Simulation summary

At the a learned potential, harmonic, on a structure that the potential relaxed and DFT didn't level, Na₃PS₃Se [R3m] shows a lowest optical phonon at Γ (negative if imaginary) by a learned potential of 73 cm⁻¹, a highest phonon at Γ without the LO shift by a learned potential of 554 cm⁻¹, a lowest phonon among the waves that double the cell (negative if imaginary) by a learned potential of -54 cm⁻¹, a most imaginary phonon (negative, or 0 if there is none) by a learned potential of -54 cm⁻¹ and a top of the phonon spectrum by a learned potential of 585 cm⁻¹.
Measurements on Cs2GeF6 (Fm-3m) find a highest zone-centre phonon of 614 cm⁻¹ (powder, Raman). According to PET-OMAD, harmonic (on a structure that the potential relaxed and DFT didn't), cesium hexafluorogermanate (Cs₂GeF₆) [Fm3̄m] (element: Cs) has a lowest optical phonon at Γ (negative if imaginary) by a learned potential of 59 cm⁻¹, a highest phonon at Γ without the LO shift by a learned potential of 564 cm⁻¹, a lowest phonon among the waves that double the cell (negative if imaginary) by a learned potential of 29 cm⁻¹, a most imaginary phonon (negative, or 0 if there is none) by a learned potential of 0 cm⁻¹, a top of the phonon spectrum by a learned potential of 591 cm⁻¹ and a mean phonon frequency by a learned potential of 237 cm⁻¹.
At the a learned potential, harmonic, on a structure that the potential relaxed and DFT didn't level, CaRhSi2 [Cmcm] (element: Rh) shows a lowest optical phonon at Γ (negative if imaginary) by a learned potential of 67 cm⁻¹, a highest phonon at Γ without the LO shift by a learned potential of 432 cm⁻¹, a lowest phonon among the waves that double the cell (negative if imaginary) by a learned potential of 47 cm⁻¹, a most imaginary phonon (negative, or 0 if there is none) by a learned potential of 0 cm⁻¹, a top of the phonon spectrum by a learned potential of 433 cm⁻¹ and a mean phonon frequency by a learned potential of 220 cm⁻¹.
At the a learned potential, harmonic, on a structure that the potential relaxed and DFT didn't level, AuBaHS [R3m] (element: Ba) shows a lowest optical phonon at Γ (negative if imaginary) by a learned potential of 75 cm⁻¹, a highest phonon at Γ without the LO shift by a learned potential of 2062 cm⁻¹, a lowest phonon among the waves that double the cell (negative if imaginary) by a learned potential of 3 cm⁻¹, a most imaginary phonon (negative, or 0 if there is none) by a learned potential of 0 cm⁻¹, a top of the phonon spectrum by a learned potential of 2086 cm⁻¹ and a mean phonon frequency by a learned potential of 382 cm⁻¹.
At the a learned potential, harmonic, on a structure that the potential relaxed and DFT didn't level, BeCu₂SnTe₄ [I4̄2m] shows a lowest optical phonon at Γ (negative if imaginary) by a learned potential of 53 cm⁻¹, a highest phonon at Γ without the LO shift by a learned potential of 487 cm⁻¹, a lowest phonon among the waves that double the cell (negative if imaginary) by a learned potential of 36 cm⁻¹, a most imaginary phonon (negative, or 0 if there is none) by a learned potential of 0 cm⁻¹, a top of the phonon spectrum by a learned potential of 491 cm⁻¹ and a mean phonon frequency by a learned potential of 161 cm⁻¹.
According to a learned potential, harmonic, on a structure that the potential relaxed and DFT didn't, CoF₆K₂Li [P3̄m1] has a lowest optical phonon at Γ (negative if imaginary) by a learned potential of 47 cm⁻¹, a highest phonon at Γ without the LO shift by a learned potential of 659 cm⁻¹, a lowest phonon among the waves that double the cell (negative if imaginary) by a learned potential of -20 cm⁻¹, a most imaginary phonon (negative, or 0 if there is none) by a learned potential of -20 cm⁻¹ and a top of the phonon spectrum by a learned potential of 661 cm⁻¹.
According to PET-MAD, harmonic (on a structure that the potential relaxed and DFT didn't), BeSe₂Zn [Cm] has a lowest optical phonon at Γ (negative if imaginary) by a learned potential of 67 cm⁻¹, a highest phonon at Γ without the LO shift by a learned potential of 518 cm⁻¹, a lowest phonon among the waves that double the cell (negative if imaginary) by a learned potential of 55 cm⁻¹, a most imaginary phonon (negative, or 0 if there is none) by a learned potential of 0 cm⁻¹, a top of the phonon spectrum by a learned potential of 540 cm⁻¹ and a mean phonon frequency by a learned potential of 237 cm⁻¹.
At the a learned potential, harmonic, on a structure that the potential relaxed and DFT didn't level, As₂BaSr₂ [P3̄m1] (element: Sr) shows a lowest optical phonon at Γ (negative if imaginary) by a learned potential of 73 cm⁻¹, a highest phonon at Γ without the LO shift by a learned potential of 165 cm⁻¹, a lowest phonon among the waves that double the cell (negative if imaginary) by a learned potential of 40 cm⁻¹, a most imaginary phonon (negative, or 0 if there is none) by a learned potential of 0 cm⁻¹, a top of the phonon spectrum by a learned potential of 197 cm⁻¹ and a mean phonon frequency by a learned potential of 109 cm⁻¹.
At the a learned potential, harmonic, on a structure that the potential relaxed and DFT didn't level, zinc phosphorus triselenide (Zn₂P₂Se₆) [R3̄] shows a lowest optical phonon at Γ (negative if imaginary) by a learned potential of 45 cm⁻¹, a highest phonon at Γ without the LO shift by a learned potential of 505 cm⁻¹, a lowest phonon among the waves that double the cell (negative if imaginary) by a learned potential of 24 cm⁻¹, a most imaginary phonon (negative, or 0 if there is none) by a learned potential of 0 cm⁻¹, a top of the phonon spectrum by a learned potential of 507 cm⁻¹ and a mean phonon frequency by a learned potential of 185 cm⁻¹.
According to a learned potential, harmonic, on a structure that the potential relaxed and DFT didn't, K2Nb4O11 [R-3c] has a lowest optical phonon at Γ (negative if imaginary) by a learned potential of -145 cm⁻¹, a highest phonon at Γ without the LO shift by a learned potential of 907 cm⁻¹, a lowest phonon among the waves that double the cell (negative if imaginary) by a learned potential of -118 cm⁻¹, a most imaginary phonon (negative, or 0 if there is none) by a learned potential of -145 cm⁻¹ and a top of the phonon spectrum by a learned potential of 928 cm⁻¹.
According to a learned potential, harmonic, on a structure that the potential relaxed and DFT didn't, lithium tetrafluoroaluminate (LiAlF₄) [P2₁/c] has a lowest optical phonon at Γ (negative if imaginary) by a learned potential of 92 cm⁻¹, a highest phonon at Γ without the LO shift by a learned potential of 729 cm⁻¹, a lowest phonon among the waves that double the cell (negative if imaginary) by a learned potential of 85 cm⁻¹, a most imaginary phonon (negative, or 0 if there is none) by a learned potential of 0 cm⁻¹, a top of the phonon spectrum by a learned potential of 833 cm⁻¹ and a mean phonon frequency by a learned potential of 370 cm⁻¹.
According to a learned potential, harmonic, on a structure that the potential relaxed and DFT didn't, ClHo₅O₇ [R3̄m] has a lowest optical phonon at Γ (negative if imaginary) by a learned potential of 19 cm⁻¹, a highest phonon at Γ without the LO shift by a learned potential of 534 cm⁻¹, a lowest phonon among the waves that double the cell (negative if imaginary) by a learned potential of 5 cm⁻¹, a most imaginary phonon (negative, or 0 if there is none) by a learned potential of 0 cm⁻¹, a top of the phonon spectrum by a learned potential of 601 cm⁻¹ and a mean phonon frequency by a learned potential of 289 cm⁻¹.
At the a learned potential, harmonic, on a structure that the potential relaxed and DFT didn't level, Cu₃Sb₄Y₃ [I4̄3d] (element: Sb) shows a lowest optical phonon at Γ (negative if imaginary) by a learned potential of 82 cm⁻¹, a highest phonon at Γ without the LO shift by a learned potential of 219 cm⁻¹, a lowest phonon among the waves that double the cell (negative if imaginary) by a learned potential of 61 cm⁻¹, a most imaginary phonon (negative, or 0 if there is none) by a learned potential of 0 cm⁻¹, a top of the phonon spectrum by a learned potential of 223 cm⁻¹ and a mean phonon frequency by a learned potential of 140 cm⁻¹.
At the a learned potential, harmonic, on a structure that the potential relaxed and DFT didn't level, perovskite BiO₃Rh shows a lowest optical phonon at Γ (negative if imaginary) by a learned potential of 60 cm⁻¹, a highest phonon at Γ without the LO shift by a learned potential of 629 cm⁻¹, a lowest phonon among the waves that double the cell (negative if imaginary) by a learned potential of 46 cm⁻¹, a most imaginary phonon (negative, or 0 if there is none) by a learned potential of 0 cm⁻¹, a top of the phonon spectrum by a learned potential of 636 cm⁻¹ and a mean phonon frequency by a learned potential of 318 cm⁻¹.
At the a learned potential, harmonic, on a structure that the potential relaxed and DFT didn't level, PdH [Fm-3m] shows a lowest optical phonon at Γ (negative if imaginary) by a learned potential of 233 cm⁻¹, a highest phonon at Γ without the LO shift by a learned potential of 233 cm⁻¹, a lowest phonon among the waves that double the cell (negative if imaginary) by a learned potential of 88 cm⁻¹, a most imaginary phonon (negative, or 0 if there is none) by a learned potential of 0 cm⁻¹, a top of the phonon spectrum by a learned potential of 697 cm⁻¹ and a mean phonon frequency by a learned potential of 240 cm⁻¹.
According to a learned potential, harmonic, on a structure that the potential relaxed and DFT didn't, As₂Hf₃Ru₃Sb [P6̄2m] has a lowest optical phonon at Γ (negative if imaginary) by a learned potential of -27 cm⁻¹, a highest phonon at Γ without the LO shift by a learned potential of 272 cm⁻¹, a lowest phonon among the waves that double the cell (negative if imaginary) by a learned potential of 41 cm⁻¹, a most imaginary phonon (negative, or 0 if there is none) by a learned potential of -27 cm⁻¹ and a top of the phonon spectrum by a learned potential of 292 cm⁻¹.